Calculated properties

## monoclinic Hf2Ta3WC6 (Cm, monoclinic), biaxial ε∥ = +2%, (001) plane
DFT (PBEsol) results
calculated bandgap: 0.00 eV

## cubic BaB6 (Pm-3m, cubic)
PET-MAD-S 1.6 (machine-learned potential) results
remark: without LO-TO splitting
ω_max(Γ): 984 cm⁻¹

## cubic perovskite SrCoO3 (Pm-3m), spins ferromagnetic
MS2 results
DOS near EF (about ±0.4 eV): 0.708 states/eV per atom
spin polarisation of the electronic states near the Fermi level: -76.32 %
maximum atom-resolved spin moment: 1.906 μ_B
experiment: SrCoO3 (cubic perovskite, Pm-3m): ordered moment 2.5 μB (single crystal, for Co, high-pressure synthesis)

## monoclinic YScSi2O7 (C2/m, monoclinic)
MACE-MPA-0 (machine-learned potential) results
V/N: 12.6 A^3/atom

## GaAl3O6 (R3), +1% uniaxial strain along [0001]
DFT (PBEsol) results
average electron effective mass: 0.37 mₑ

## orthorhombic InGaAlN3 (Imm2, orthorhombic)
DFT (PBE) results
density ρ: 6.676 g cm⁻³
mean nearest-neighbor separation: 2.088 Å
lattice parameter along the a axis: 3.068 Å
unit-cell parameter b: 4.410 Å
c-axis lattice parameter: 9.320 Å
average In-site bond length (6 nearest neighbors): 2.269 Å

## gamma-Sn3N4
DFT (PBEsol) results
V/N: 13.2 A^3/atom

## VMoS3Se, sheet
DFT (PBEsol) results
DOS near EF (about ±0.2 eV): 0.599 states/eV per atom

## WS2, atomically thin sheet, uniaxially strained by +3% along a shortest lattice vector
WC results
ionization potential (IP): 5.74 eV

## rhombohedral Zr3Ge3N8 (R-3m, rhombohedral)
DFT (r2SCAN) results
V/N: 11.9 A^3/atom

## monoclinic Na3YCl6 (P21/c)
DFT (r2SCAN) results
lattice parameter along the a axis: 6.767 Å
unit-cell parameter b: 7.247 Å
c-axis lattice parameter: 12.05 Å
density ρ: 2.482 g cm⁻³
mean nearest-neighbor separation: 2.672 Å
β (conventional cell): 122.9 °
experiment: a = 6.856, b = 7.255 Å (293 K, X-ray diffraction, on the paper's own axes)

## Ga2TeSe, atomically thin sheet
DFT (r2SCAN) results
average electron effective mass: 0.17 mₑ

## tetragonal AuBr (I41/amd, tetragonal), at 6 GPa
PBE+D3 results
calculated bandgap: 1.19 eV

## Li2TaNbO6 (R-3), +1.5% biaxial strain in the (0001) plane
PBE0@PBE results
calculated bandgap: 5.44 eV

## rhombohedral Zn2SeTe (R3m, rhombohedral)
DFT (r2SCAN) results
calculated Eg (direct): 1.082 eV
experiment: ZnSe0.5Te0.5 (alloy, F-43m): band gap 2.12 eV

## orthorhombic Pt2InP (Pmn21, orthorhombic), uniaxial [001] strain of -1%
DFT (PBEsol) results
lattice parameter along the a axis: 3.518 Å
unit-cell parameter b: 6.468 Å
c-axis lattice parameter: 5.903 Å
density ρ: 13.25 g cm⁻³
mean nearest-neighbor separation: 2.455 Å
shortest P–neighbor distance in the first coordination shell: 2.365 Å

## rhombohedral Sn6PAs3 (R-3m, rhombohedral), at 0.5 GPa
DFT (PBEsol) results
calculated bandgap: 0.00 eV

## trigonal TaWS3Se (P3m1, trigonal), biaxial ε∥ = -2%, (0001) plane
PBE+D3(BJ) results
DOS near EF (about ±0.2 eV): 0.453 states/eV per atom
strain energy: 13.53 meV/atom
average in-plane stress (tensile positive): -5.717 GPa

## BaPd2 (Fd-3m), on the lattice of CaPd2
RPBE results
DOS near EF (about ±0.2 eV): 0.193 states/eV per atom

## cubic perovskite AlBiO3 (Pm-3m)
DFT (PBEsol) results
formation energy per atom: -2.10 eV atom⁻¹

## GeS, atomically thin sheet, fixed GeSe cell
DFT (PBE) results
mean nearest-neighbor separation: 2.391 Å
thickness t measured between outermost atomic centres: 2.461 Å
average S-site bond length (3 nearest neighbors): 2.506 Å

## rhombohedral Zr4HfO10 (R-3m, rhombohedral), biaxial ε∥ = +1%, (0001) plane
PET-OMAD-S (machine-learned potential) results
strain energy: 2.043 meV/atom
average in-plane stress (tensile positive): 3.011 GPa

## As2S3, atomically thin sheet, uniaxial strain of +2% in the sheet plane, transverse to the shortest primitive vector
PBEsol+D3 results
calculated Eg (direct): 2.009 eV

## orthorhombic W2S3Te (Imm2, orthorhombic)
PBE+D3(BJ) results
formation energy per atom: -0.70 eV atom⁻¹